DFT results

InAgLa6 (P-6m2), on the lattice of Eu6AgIn | PBEsol (remark: doubtful) | density of states within about 0.2 eV of the Fermi level 1.281 states/eV per atom
K4Ni2VO6 (C2/m) | PBE+U | formation energy -1.56 eV/atom
Al5Ta (R-3c), +1.5% uniaxial strain along [0001] | PBE (remark: doubtful) | energy relative to the unstrained cell 2.817 meV/atom
Li3SI (R3) | PBE+D3(BJ) | formation energy -1.41 eV/atom
Sn4GeS3Te2 (R3m), -1% biaxial strain in the (0001) plane | PET-OMAD-S (machine-learned potential) | energy relative to the unstrained cell 0.860 meV/atom | mean in-plane stress, positive in tension -0.559 GPa
Mo4SSeTe6, sheet, -1.5% biaxial strain in its plane | r²SCAN (remark: doubtful) | work function 4.79 eV
γ-TiAl (P4/mmm), +2.4% biaxial strain in the (100) plane | PBEsol | lowest optical phonon at the zone centre (negative if imaginary) 251.4 cm⁻¹
VWN2 (Imm2), -3% uniaxial strain along [100] | PBEsol | volume 9.2 Å³/atom
SnGeO4 (Pmn21) | PBE | volume 11.1 Å³/atom
NbInPb2O6 (Amm2) | PBEsol | lattice constant a 8.089 Å | lattice constant b 5.899 Å | lattice constant c 6.005 Å | density 8.324 g/cm³ | mean distance to the nearest neighbour 2.034 Å
CuPt-ordered In2AsSb (R3m) | PBEsol+D3(BJ) (remark: doubtful) | density of states within about 0.2 eV of the Fermi level 0.027 states/eV per atom
PbSi7C8 (R3m), +0.5% biaxial strain in the (0001) plane | PBEsol | volume 11.3 Å³/atom
Fe3Pd4Pt (I4/mmm) | LDA | density 12.33 g/cm³ | mean distance to the nearest neighbour 2.614 Å | lattice constant a 3.756 Å | lattice constant c 15.06 Å | mean distance from the Pd site to its 13 nearest neighbours 2.731 Å
Al3P2As (P3m1), +0.75% uniaxial strain along [0001] | PBE | energy relative to the unstrained cell 0.511 meV/atom | uniaxial stress, positive in tension 1.030 GPa
Zr2TaNbSi4 (P2/m), -1% biaxial strain in the (100) plane | r²SCAN | density of states within about 0.2 eV of the Fermi level 0.547 states/eV per atom | energy relative to the unstrained cell 1.650 meV/atom | mean in-plane stress, positive in tension -1.502 GPa
PdK2C2 (P-3m1) | PBEsol | lattice constant a 5.092 Å | lattice constant c 5.225 Å | density 2.953 g/cm³ | mean distance to the nearest neighbour 2.098 Å | shortest distance from C to its first shell of neighbours 1.272 Å | longest distance from C to its first shell of neighbours 1.272 Å; vs experiment: a = 5.109 Å (295 K, synchrotron powder diffraction)